Simulation summary

formula & space group & system & functional & remark & theoretical widest gap near the Fermi level [eV] & theoretical gap between filled and empty levels [eV] & lab value \\
\hline
CsZn4As3 & P4/mmm & neutral As vacancy (4-fold site), 32-atom cell & DFT-LDA & - & 0.280 & 0.000 & - \\
NiPtO3 & R-3, No. 148 & F_O center, 1 in 24 & r²SCAN & not the ground state; doubtful & 0.820 & 0.820 & - \\
hexagonal LaBr3 & - & - & evGW@r2SCAN & - & 6.761 & 6.761 & band gap 5.9 eV \\
In2Te3 & I4_1md, No. 109 & Hg_In center, 1 in 12 & HSE & - & 1.719 & 0.000 & undoped In2Te3 (α, F-43m): band gap 1.2 eV (0 K) \\